Calculated properties

A two-dimensional (2D) nanosheet of HfPt2SSe5 (+2% uniaxial strain along the shortest lattice vector) was studied in MACE-MPA-0 (machine-learned potential), where its energy difference ΔE with respect to the unstrained lattice equals 3.110 meV atom⁻¹ and its uniaxial stress as force per unit width (positive for tension) equals 1.308 N/m.

AgTaS3 (R3c, #161) was studied in r²SCAN (remark: doubtful), where its static dielectric constant κ equals 28.8.

Experimentally, ScHO2 (orthorhombic) has a formation enthalpy of -1093.3 kJ/mol, or -2.8328 eV/atom (298 K). ScHO2 (P63/mmc, #194) was studied in r²SCAN+D3(BJ), where its heat of formation equals -2.81 eV atom⁻¹.

A15 Nb3Si (Pm-3n, #223) (at 8 GPa) was studied in GGA-PBEsol, where its lowest q = 0 optical phonon frequency ν_opt (minus sign if imaginary) equals 39.20 cm-1.

WSiC2 (P-4m2, #115) was studied in WC, where its total density of states (TDOS) at EF equals 0.703 states/eV per atom and its average vF equals 4.009 10⁵ m/s.

Experimentally, MnP4 (P-1) has a volume of 14.61 Å³/atom (diffraction). Within GGA-PBEsol, MnP4 (I4/mmm) (started as I4/mmm) (remark: not the ground state) is found to have an average volume per atom of 14.2 Å³/atom.

Within GGA-PBE, CdZn4Se5 (I-4m2) (+2.25% shear strain between [110] and [001]) is found to have an average nearest-neighbor distance of 2.502 Å, a shortest center-to-vertex distance in the Cd coordination polyhedron of 2.655 Å and a longest center-to-vertex distance in the Cd coordination polyhedron of 2.664 Å.

Within r²SCAN, cubic hafnium oxide (at 3 GPa) is found to have an electron band mass of 0.85 m₀.

Within GGA-PBE, a two-dimensional (2D) nanosheet of TiSn2S4Se2 (remark: doubtful) is found to have a valence band maximum below the vacuum level of 6.06 eV.

Within GGA-PBEsol, AlGaB2N4 (Amm2, #38) (uniaxially strained by +2% along [001], zero transverse strain) is found to have an electron band mass of 0.48 m₀.

Within GGA-PBEsol, CaLa2Se4 (I-42d, #122) (using the CaLa2S4 cell parameters) is found to have an electron band mass of 0.39 m₀.

Experiment gives Si3N4 (β, P63) a formation enthalpy of -827.8 kJ/mol, or -1.226 eV/atom. willemite-II silicon nitride (I-43d, #220) was studied in rSCAN (remark: doubtful: it includes the strain energy of another functional's geometry), where its heat of formation equals -1.24 eV atom⁻¹.